HSE06 predicts that RbLiZnO₂ (rubidium lithium zinc oxide) (space group P3m1) (keeping the KLiZnO₂ lattice) has a calculated band gap of 3.63 eV.
HSE12s predicts that NaCaAsO₄ (space group I4̄) has a calculated band gap of 5.91 eV.
GLLB-SC predicts that copper indium ditelluride (CuInTe₂) (space group I4̄2d) (-1% (110) biaxial strain) has a calculated band gap of 0.70 eV. Measurements on unstrained CuInTe2 (I-42d) find a band gap of 1.06 eV.
r²SCAN+rVV10 predicts that cobalt cyanamide (CoCN₂) (space group P6₃/mmc) (-2% (0001) biaxial strain) has a calculated band gap of 0.00 eV.
PBEsol0 gives BaZnO2 (space group P3121) a calculated band gap of 4.72 eV.
HSEsol predicts that InAl₃Ga₂N₆ (indium aluminum gallium nitride) (space group Cm) (+3% (001) biaxial strain) has a calculated band gap of 3.22 eV.
TASK predicts that SnHg₂MgTe₄ (tin mercury magnesium telluride) (space group I4̄) has a calculated band gap of 0.95 eV.
optB86b-vdW+U predicts that La₄Ag₂O (lanthanum silver oxide) (space group I4/mmm) has a calculated band gap of 0.00 eV.
HSE06 gives Al₂BP₂As (space group I4̄m2) (-2.4% (001) biaxial strain) a calculated band gap of 1.48 eV.
HSE06 predicts that ordered Mg₀.₇₅Zn₀.₂₅O (space group R3̄m) (-0.8% [11̄00] uniaxial strain) has a calculated band gap of 5.19 eV.
SCAN predicts that Ta₂Nb₂CN (space group Pm) has a calculated band gap of 0.00 eV.
LDA gives Ge₉C (space group R3m) a calculated band gap of 0.00 eV.